Computed values

We ran PBEsol on the (100) surface of Cu2NCl [C2, #5] (film 7.1 angstroms in thickness) and found that its surface energy γ is 0.7 J/m2.
When ordered MgHf0.5Ti0.5O3 [R3m, #160] is calculated with PBE, the density ρ is 4.715 g/cm^3, the mean nearest-neighbour distance is 1.939 Å, the unit-cell edge length a is 5.580 Å, the lattice constant c is 14.53 Å and the average distance from Mg to its 3 nearest neighbors is 2.021 Å.
When ordered NaBiSe1.5S0.5 [Imm2, #44] is calculated with PBEsol+D3(BJ) (remark: doubtful: it includes the strain energy of another functional's geometry), the alloy formation enthalpy from the I41/amd parent compounds NaBiS2 and NaBiSe2 is 7.772 meV atom⁻¹.
When the (11-20) surface of Cu3Zn [R-3m, #166] (film 7.6 angstroms in thickness) is calculated with PBE, the electronic DOS in a window of about ±0.2 eV centered on the Fermi energy is 0.294 states/eV per atom.
In the lab, Bi2Te3 (R-3m) shows an electron affinity of 5.2 eV. When a sheet of Bi2Te3 [R-3m] (3 layers) is calculated with PBE0@PBE, the conduction band minimum below the vacuum level is 4.1 eV.
When a neutral S-site vacancy (3-fold site) in Sr2SnS4 [Ama2, #40] (28-site supercell) is calculated with WC, the computed widest band gap in the vicinity of the Fermi level is 2.027 eV and the computed gap between the highest occupied and lowest unoccupied levels is 2.027 eV.
When the (100) surface of TiVW2N2 [Imm2, #44] (film 4.2 angstroms in thickness) is calculated with PBE, the electronic DOS in a window of about ±0.2 eV centered on the Fermi energy is 0.846 states/eV per atom.
When Sc4AlCu3 [Im-3m, #229] is calculated with MACE-MPA-0 (machine-learned potential), the formation enthalpy is -0.3 eV atom⁻¹.
We ran PBEsol on the (11-20) surface of CSi3 [P3m1] (10.1 Å film) and found that its surface energy γ is 0.6 J/m2.
When substitutional Fe on the Mo site in ordered W0.5Mo0.5Te2 [P-3m1, #164] (1-in-6 replacement) is calculated with rev-vdW-DF2 (remark: doubtful: the moment doesn't fit the electron count, so bands are partly filled on this k-mesh), the total magnetization of the cell is 1.129 μB and the highest spin magnetic moment among all atomic sites is 1.014 μB.
We ran rev-vdW-DF2 on substitutional As on the Se site (site 3 of 3) in TiMo3Se3Te5 [P3m1, #156] (1-in-9 replacement) and found that its ΔE_sub is 1.2 eV.
When the (101) surface of phi-AgIn2 [I4/mcm, #140] (film 4.5 angstroms in thickness) is calculated with PET-MAD-S 1.6 (machine-learned potential), the surface energy γ is 0.6 J/m2.
When a sheet of InGaS2 [R3m] (4 layers) is calculated with HSE06@PBE (remark: doubtful), the conduction band minimum below the vacuum level is 4.1 eV.
We ran HSE06@PBE on a film, in (001) orientation, of KI (potassium iodide) (t ≈ 11 Å, outermost K atoms replaced with Cs) and found that its computed direct band gap is 4.677 eV.
When ordered WSe0.25Te1.75 [Pm, #6] is calculated with HSE06@PBE, the computed widest band gap in the vicinity of the Fermi level is 1.167 eV and the computed gap between the highest occupied and lowest unoccupied levels is 1.167 eV.
In the lab, PbS (Fm-3m) shows a volume of 26.06 Å³/atom (250 K, diffraction). When galena (lead(II) sulfide) is calculated with PBEsol, the volume is 26 Å3/atom.
We ran r2SCAN on a neutral Si antisite on the Co site in CoNiSi4 [R-3m, #166] (24-site supercell) and found that its electronic DOS in a window of about ±0.4 eV centered on the Fermi energy is 0.229 states/eV per atom.
When ordered Si0.5Ge0.5O2 [Cmmm, #65] is calculated with r2SCAN, the volume is 9 Å3/atom.
We ran RPBE on the (001) surface of rock-salt InN [Fm-3m] (9.4 Å film) (remark: doubtful) and found that its electronic DOS in a window of about ±0.2 eV centered on the Fermi energy is 0.108 states/eV per atom.
When MgLa6In [Cm, #8] is calculated with PBE, the formation enthalpy is -0.1 eV atom⁻¹.
We ran PBEsol on the (100) surface of ordered In0.4Ga0.6P0.2As0.8 [I-4m2, #119] (film 8.2 angstroms in thickness) and found that its conduction band minimum below the vacuum level is 4.0 eV.
We ran LDA on FeCoNi [Imm2, #44] (remark: doubtful) and found that its electronic DOS in a window of about ±0.4 eV centered on the Fermi energy is 1.407 states/eV per atom.
We ran LDA on the (11-20) surface of SnC (tin carbide) [P3m1, #156] (film 3.6 angstroms in thickness) (remark: doubtful: it includes the strain energy of another functional's geometry) and found that its surface energy γ is 1.0 J/m2.
We ran SevenNet-0 (machine-learned potential) on the (0001) surface of beta-Ge3N4 [P63/m] (4.6 Å film) and found that its surface energy γ is 1.9 J/m2.